Computed values

crystal; space group; functional; result; experimental value
NbAmO4; P2/c; r²SCAN; distance to the next valence band of its spin 0.00 eV; -
Cr10BaO15; Cmce; r2SCAN+U; volume 11 Å³/atom; volume = 10.51 Å³/atom (diffraction)